How well do first-principles methods describe C6H12Cl2MnN4O2 (P21/c)?

Volume. Calculations give 10.54 Å³/atom with r2SCAN+rVV10. Measurements give 10.96 Å³/atom (100 K, diffraction).